With r2SCAN+rVV10, we obtain for a random solid solution of SnS1−xTex (x = 0.5) (Pnma) a volume of 28.8 Å³/atom.
With r²SCAN, we obtain for CeHf3O8 (P-1) a volume of 12.2 Å³/atom.
With r2SCAN+rVV10, we obtain for a random solid solution of TixZr1−xS3 (x = 0.367) (P2_1/m) a volume of 20.1 Å³/atom.
Calculations on CuF3 (C2/m) with r2SCAN+rVV10 yield a volume of 11.8 Å³/atom.
Calculations on TiTeSe (P3m1) with r2SCAN+rVV10 yield a volume of 24.8 Å³/atom.
Calculations on TiTaO4 (Cmmm) with r²SCAN yield a volume of 11.2 Å³/atom.
Calculations on PdPoBr2 (P21/m) with r2SCAN+rVV10 yield a volume of 27.1 Å³/atom.
Calculations on CaV4O8 (Cm) with r²SCAN yield a volume of 10.7 Å³/atom.
With r²SCAN, we obtain for rhombohedral ordered Ga0.25Al1.75O3 (R-3) a volume of 8.6 Å³/atom.
Calculations on monoclinic Li3O31Ta12 (Pm) with r²SCAN yield a volume of 12.8 Å³/atom.
When AgBiP2Se6 (R-3) is measured, the volume is 25.30 Å³/atom (293 K, diffraction). Calculations on rhombohedral AgBiP2Se6 (R-3) with r2SCAN+rVV10 yield a volume of 25.7 Å³/atom.
Calculations on a random solid solution of RhAl1−xZnx (x = 0.267) (Pm-3m) with r²SCAN yield a volume of 13.2 Å³/atom.
With r2SCAN+rVV10, we obtain for monoclinic Cu2F6Pt (C2/c) a volume of 12.3 Å³/atom.
With r2SCAN+U, we obtain for double perovskite La2NiO6Pt a volume of 12.5 Å³/atom.
Calculations on a random solid solution of GexV1−xS (x = 0.625) (Pnma) with r2SCAN+rVV10 yield a volume of 18.5 Å³/atom.
Calculations on a random solid solution of Ba5Nb2Ta2O15 (P-3m1) with r²SCAN yield a volume of 14.4 Å³/atom.
Calculations on tetragonal ordered Mg0.6Hg0.4Se (I-4m2) with r2SCAN+rVV10 yield a volume of 27.2 Å³/atom.
With r²SCAN, we obtain for TiPtSi (Pnma) a volume of 14.8 Å³/atom.
Calculations on a random alloy of ZnSnSb1.5As0.5 (I-42d) with r2SCAN+rVV10 yield a volume of 29.4 Å³/atom.
Calculations on triclinic O12Y4Zr3 (P1) with r²SCAN yield a volume of 13.1 Å³/atom.
Calculations on a random solid solution of PbxNi1−xS (x = 0.938) (Fm-3m) with r2SCAN+rVV10 yield a volume of 25.8 Å³/atom.
Calculations on monoclinic TaTe4W (Cm) with r2SCAN+rVV10 yield a volume of 26.1 Å³/atom.
Calculations on a random solid solution of Y2.5Lu2.5Ge3 (P6_3/mcm) with r²SCAN yield a volume of 24.0 Å³/atom.
With r2SCAN+rVV10, we obtain for monoclinic AgBi2FO3 (P2_1/m) a volume of 16.0 Å³/atom.
Calculations on a random alloy of Al0.867Sc0.133N (P63mc) with r²SCAN yield a volume of 10.9 Å³/atom.
With r²SCAN, we obtain for a random solid solution of Al1−xPtx (x = 0.746) (Fm-3m) a volume of 15.0 Å³/atom.
With r²SCAN, we obtain for a random solid solution of BaxSr1−xO (x = 0.754) (Fm-3m) a volume of 20.3 Å³/atom.
With r2SCAN+rVV10, we obtain for rhombohedral P2Se6Ta (R3) a volume of 24.9 Å³/atom.
Calculations on a random solid solution of AuxPt1−xAl2 (x = 0.762) (Fm-3m) with r²SCAN yield a volume of 17.9 Å³/atom.
Calculations on monoclinic Cd2Cl6Mg (C2/m) with r2SCAN+rVV10 yield a volume of 23.9 Å³/atom.
With r²SCAN, we obtain for monoclinic Ag2Mn3O12V3 (C2/c) a volume of 12.2 Å³/atom.
With r²SCAN, we obtain for hexagonal CCrHf (P-62m) a volume of 11.7 Å³/atom.